Calculated properties

According to DFT-r2SCAN, the (101) facet of Ta₂Si (space group #140) has an electron work function of 3.98 eV.
According to DFT-r2SCAN, CuCsSe₃ (space group #15) has a magnetic moment of 0.00 μB per atom.
According to DFT-r2SCAN, NbBe₃N₃ (space group #187) has a density of 4.85 g/cc, a signed distance to the hull of all other phases (positive above) of 23 meV atom⁻¹ and a cohesive energy of 5.83 eV/atom.
According to DFT-r2SCAN, ZnAuCu₂ (space group #129) has an atomic volume of 13.5 Å³ per atom.
According to DFT-PBE, PtGd (space group #62) has an atomic volume of 23.0 Å³ per atom. Measurements on it find a volume of 22.25 Å³/atom (diffraction).
According to DFT-PBE, Cr₄Pr₃Si₆C₂ (space group #65) has a B_0 of 136 GPa.
At the DFT-r2SCAN level, U₂Ca₂Na₁₃P₃ (space group #166) shows a formation enthalpy of -0.41 eV/atom.
According to r2SCAN+rVV10, Cu₃Cl₄ (space group #121) has an atomic volume of 20.3 Å³ per atom.
According to spin-polarised G0W0@r2SCAN, rhombohedral La2NiMnO6 (space group R-3) (start: r²SCAN) has an E(lowest empty d) − E_CBM (G0W0, r2SCAN starting point) of 0.00 eV.
According to r2SCAN+rVV10, CuI₂O₆ (space group #11) has a formation enthalpy of -0.46 eV/atom. As measured, CuI2O6 (monoclinic) has a formation enthalpy of -411 kJ/mol.
According to r2SCAN+D4, PtTeCl (space group #2) has a magnetic moment of 0.00 μB per atom.
According to r2SCAN+U, V₂O₃F₄ (space group #1) has an atomic volume of 15.0 Å³ per atom.
At the DFT-r2SCAN level, Ni₄FeTh (space group #216) shows a maximum on-site magnetic moment of 3.25 Bohr magnetons, a μ_0M of 0.58 T, an abs((N_↑ − N_↓)/(N_↑ + N_↓)) at E_F of 49 % and a ferromagnetic stabilization energy relative to the lowest competing magnetic order of 44 meV per magnetic atom.
According to DFT-r2SCAN, ZnP₂O₆ (space group #121) has an atomic volume of 18.6 Å³ per atom. When ZnP2O6 (C2/c) is measured, the volume is 11.31 Å³/atom (diffraction).
At the DFT-r2SCAN level, Ca3InAs3 (space group Pnma) shows a density of 4.21 g/cc, a signed distance to the hull of all other phases (positive above) of -16 meV atom⁻¹ and a cohesive energy of 3.66 eV/atom.
At the HSEsol level, RbPS₃ (space group #20) shows a formation enthalpy of -0.76 eV/atom.
According to DFT-r2SCAN, CaPt5Zn2 (space group I4/mmm) has a B_0 of 172 GPa.
At the DFT-r2SCAN level, TlPt₅Si (space group #123) shows a density of 17.63 g/cc, a signed distance to the hull of all other phases (positive above) of 12 meV atom⁻¹, a cohesive energy of 5.40 eV/atom and a N(E_F) of 0.43 per eV per atom.
At the HSEsol level, PbCs₂F₆ (space group #38) shows a theoretical bandgap of 4.36 eV.
According to r2SCAN+rVV10, InCdKSb₂ (space group #119) has a density of 5.27 g/cc, a signed distance to the hull of all other phases (positive above) of 57 meV atom⁻¹, a cohesive energy of 2.43 eV/atom and a N(E_F) of 0.14 per eV per atom.
According to DFT-r2SCAN, Rh₄YCaGe₄ (space group #123) has a magnetic moment of 0.00 μB per atom.
According to DFT-HSE06, CrBeLa₃S₇ (space group #173) has a theoretical direct band gap of 2.18 eV.
According to DFT-r2SCAN, LiNiN (space group Pmc21) has a density of 3.46 g/cc, a signed distance to the hull of all other phases (positive above) of 188 meV atom⁻¹ and a cohesive energy of 3.79 eV/atom.
According to r2SCAN+rVV10, Al₃Tl₂Cs₂F₁₃ (space group #10) has an atomic volume of 16.5 Å³ per atom.
At the DFT-r2SCAN level, rhombohedral perovskite AlBiO₃ shows a magnetic moment of 0.00 μB per atom.
According to r2SCAN+U, FeMnO₃ (space group #9) has a maximum on-site magnetic moment of 3.87 Bohr magnetons, a μ_0M of 0.00 T and a ferromagnetic stabilization energy relative to the lowest competing magnetic order of -133 meV per magnetic atom.
According to DFT-r2SCAN, RbLuO₄ (space group #122) has a magnetic moment of 0.00 μB per atom.
According to DFT-r2SCAN, CaO has a density of 3.38 g/cc, a signed distance to the hull of all other phases (positive above) of -965 meV atom⁻¹ and a cohesive energy of 5.68 eV/atom. When CaO (Fm-3m) is measured, the density is 3.3 g/cm³ (298 K) and the cohesive energy is 1062.5 kJ/mol (298.15 K, enthalpy of atomisation at 298 K).
According to DFT-r2SCAN, CdCuKSe₂ (space group #119) has a formation enthalpy of -0.77 eV/atom.
At the DFT-r2SCAN level, NiCo₄La (space group #187) shows a maximum on-site magnetic moment of 1.82 Bohr magnetons, a μ_0M of 0.88 T, an abs((N_↑ − N_↓)/(N_↑ + N_↓)) at E_F of 61 % and a ferromagnetic stabilization energy relative to the lowest competing magnetic order of 38 meV per magnetic atom.
According to r2SCAN+U, Pd₂Mn₃F₁₀ (space group #60) has an atomic volume of 13.3 Å³ per atom.
At the DFT-r2SCAN level, Bi₄TeS₂ (space group #160) shows an atomic volume of 31.6 Å³ per atom.